SnO2 (P3221), (0001) surface, 8.3 Å film by GGA-PBEsol → VBM depth below vacuum 7.4 eV [measured: SnO2 (rutile, P42/mnm): ionisation energy = 8.5 eV]
θ-Al2Cu, point defect Au_Cu, 1/8 substitution by LDA → near-Fermi-level density of states (DOS, window half-width ≈ 0.4 eV) 0.341 states/eV per atom
rhombohedral TiAlO3 (R3c) by r²SCAN → near-Fermi-level density of states (DOS, window half-width ≈ 0.2 eV) 0.534 states/eV per atom, spin polarization P close to the Fermi level 100 %, largest on-site spin moment 0.713 μB
Si3Ge3N8 (Cc), O substituting for N (site 4 of 8), 1 in 16 by PBEsol+D3 → total magnetic moment per cell 1 μB, largest on-site spin moment 0.422 μB
trigonal TiSnS2Se2 (P3m1), point defect Cu_i×, vs. pure elements, 24 atoms/cell by r²SCAN+D3(BJ) → E_f -0.1 eV
rock-salt barium oxide (Fm-3m), (001)-oriented surface, 8.2 Å thick film by r²SCAN → mean nearest-neighbor separation 2.685 Å, film thickness t from the outermost nuclear positions 5.465 Å, shortest interatomic distance 2.638 Å
Al5GaN6 (P31m), (10-10) surface, 4.7 Å film by LDA → VBM depth below vacuum 5.7 eV
rhombohedral ZnSiN2 (zinc silicon nitride) (R3m), (11-20)-oriented surface, 9.3 Å thick film by HSE06@PBE → calculated lowest direct band-gap energy E_dir 2.469 eV
K2LiLaCl6 (Fm-3m) by GGA-PBE → crystallographic density D_x 2.407 g/cm^3, mean nearest-neighbor separation 2.822 Å, avg. distance from K to its 12 NNs 3.764 Å
tetragonal YIr2Si2 (I4/mmm), (100)-oriented surface, 6.0 Å thick film by LDA → mean nearest-neighbor separation 2.467 Å, film thickness t from the outermost nuclear positions 4.282 Å, shortest interatomic distance 2.321 Å
rhombohedral CoNi (R-3m), (10-10)-oriented surface, 4.9 Å thick film by AM05 → total magnetic moment per atom 1.2 μB/atom
WC-type tantalum arsenide, (11-20)-oriented surface, 11.8 Å thick film by GGA-PBEsol → surface formation energy 2.3 J m-2
NbNiAl2 (I-4m2) by PET-OMat-S (machine-learned potential) → B_0 135 GPa
tetragonal LiO4I (I4_1/a), two-dimensional crystal, 1 ML by PBE+D3(BJ) → VBM depth below vacuum 8.5 eV
delta-tungsten mononitride (P-6m2) by GGA-PBEsol → ΔE_f -0.3 eV per atom [measured: formation enthalpy = -24.5 kJ/mol, or -0.127 eV/atom (δ, WC-type, 298 K)]
tetragonal CsKF2 (P4/mmm), (110)-oriented surface, 5.7 Å thick film by WC (remark: doubtful: it includes the strain energy of another functional's geometry) → surface formation energy 0.1 J m-2
monoclinic SnPtSe4 (P2/m) by LDA → calculated lowest direct band-gap energy E_dir 0.565 eV
alpha-tin monoxide (P4/nmm), two-dimensional crystal, 1 ML by LDA → VBM depth below vacuum 5.7 eV [measured: SnO (P4/nmm): ionisation energy = 4.65 eV (film, p-type, measured in air, photoelectron spectroscopy in air)]
tetragonal TaNiAl2 (I-4m2), (100)-oriented surface, 7.5 Å thick film by GGA-PBE (remark: doubtful: it includes the strain energy of another functional's geometry) → surface formation energy 1.8 J m-2
thenardite (Na2SO4) (Fddd), (001) surface, 9.3 Å film by HSE06@PBE → VBM depth below vacuum 8.3 eV
Sn2PbSi (Pmm2), In substituting for Sn (next to 2 Pb and 2 Sn), 6.25% In by GGA-PBE → lattice parameter a 4.482 Å, cell parameter along the b axis 4.577 Å, c-axis length 6.576 Å, average distance from the impurity site to the 4 nearest atoms 2.865 Å, change in cell volume per atom -0.247 %
zinc-blende aluminum phosphide (F-43m), (110)-oriented surface, 9.7 Å thick film by WC → EA 4.7 eV
Ba3NBi (Pm-3m), C substituting for N, 25% C by GGA-PBEsol (remark: doubtful: the moment doesn't fit the electron count, so bands are partly filled on this k-mesh) → total magnetic moment per cell 0.853 μB, largest on-site spin moment 0.423 μB
CrCl3, sheet by GGA-PBEsol → average in-plane Young's modulus of the sheet 35.71 N/m, largest on-site spin moment 2.836 μB